Computed values

[PBEsol] PbSnO3 (R-3c, rhombohedral): mean atomic volume = 13.5 A^3/atom; vs measured: PbSnO3 (Fd-3m): volume = 15.39 Å³/atom (diffraction)
[r2SCAN+rVV10] Ni7GaP2 (I4/mmm, tetragonal): mean atomic volume = 11.3 A^3/atom
[r2SCAN] Ni3AgC (Pm-3m, cubic) (remark: doubtful): mean atomic volume = 11.0 A^3/atom
[r2SCAN] Y4SnSbSe2 (P2/m, monoclinic): mean atomic volume = 27.2 A^3/atom
[PET-MAD-S 1.6 (machine-learned potential)] Hg4ZnSe2Te3 (R3m): mean atomic volume = 31.7 A^3/atom
[HSE06] CaAg2GeS2Se2 (C2, monoclinic): mean atomic volume = 24.2 A^3/atom
[r2SCAN] Cu3CaYS4 (P-43m): mean atomic volume = 22.3 A^3/atom
[PET-OMat-S (machine-learned potential)] Pd3NiGe4 (Pm, monoclinic): mean atomic volume = 15.9 A^3/atom